Computed values

KTe in Pbam; DFT-r2SCAN; cell volume per atom: 36.1 Å³/atom; vs experiment: KTe (P63/mmc): volume 42.70 Å³/atom (diffraction)
Cd2 Se3 Te1 Zn2 in R3m; DFT-PBEsol; softest optical mode frequency at q = 0 (negative if unstable): 28.95 cm⁻¹
ordered Sn₀.₅Si₀.₁₂₅Ge₀.₃₇₅ in Cm; SevenNet-0+D3(BJ) (machine-learned potential); softest optical mode frequency at q = 0 (negative if unstable): 41.11 cm⁻¹
Hf1 O8 P2 Sr1 in P3̄m1; DD-r²SCANH; calculated minimum direct energy gap: 8.115 eV